WC-type TaN, -3% biaxial strain in the (0001) plane, other dimensions held; LAK; density of states N(E) averaged over approximately EF ± 0.2 eV 0.021 states/eV per atom; strain energy 58.48 meV/atom; average in-plane stress (tensile positive) -29.94 GPa
Nb6TlIn (Pm-3); LAK; calculated electronic band gap 0.0 eV
CoNiAl5 (Cm); MACE-MPA-0 (machine-learned potential); formation enthalpy -0.2 eV/atom
MnFe3 (P2/m); GGA-PBEsol; density of states N(E) averaged over approximately EF ± 0.2 eV 1.049 states/eV per atom; Fermi-surface average of vF 2.568 10⁵ m/s; spin polarization near EF 43.74 %; highest spin moment of any atom 2.193 μ_B
Ge2ZrTiO6 (I4mm); HSE; calculated smallest valence-to-conduction band gap at the same k-point 3.794 eV
MnFeNi (Cm), +1.5% uniaxial strain along [010], other dimensions held; GGA-PBE; calculated electronic band gap 0.0 eV
Sb2Te3 (R-3m); SevenNet-l3i5+D3(BJ) (machine-learned potential); elastic constant C44 26.04 GPa; νH 0.313; longitudinal wave velocity of the polycrystalline aggregate 3.062 km s⁻¹; vt (polycrystal) 1.597 km s⁻¹; elastic-constant Debye temperature TD 168.6 K; vs observed: longitudinal speed of sound 2.95 km/s (polycrystal, 300 K, resonant ultrasound), transverse speed of sound 1.75 km/s (polycrystal, 300 K, resonant ultrasound), Debye temperature 160 K
YGaAlN3 (P3m1); r²SCAN; electron band mass 0.42 mₑ
wurtzite AlSb, +1.6% biaxial strain in the (0001) plane; r²SCAN; calculated smallest valence-to-conduction band gap at the same k-point 1.136 eV; vs observed: unstrained AlSb (zincblende, F-43m): smallest direct gap 2.4 eV
Ti2Nb2VN5 (R3m), +0.5% biaxial strain in the (0001) plane; LDA; calculated electronic band gap 0.0 eV
LiIrF6 (R-3); rSCAN; density of states N(E) averaged over approximately EF ± 0.2 eV 0.657 states/eV per atom; spin polarization near EF -100 %; highest spin moment of any atom 1.306 μ_B
Mg5CdO6 (C2/m), +1.5% biaxial strain in the (001) plane; HSE06@PBE; calculated smallest valence-to-conduction band gap at the same k-point 4.386 eV